tantalum aluminum nitride (TaAlN) (space group P4/nmm) by DFT (PBEsol) → volume 13 Å³ per atom
VF$_5$ (vanadium pentafluoride) (space group Cc) by r2SCAN+D3(BJ) (remark: doubtful: two programs disagree under rVV10) → volume 14 Å³ per atom; vs experiment: VF5 (Pnma): volume 14.16 Å³/atom (diffraction)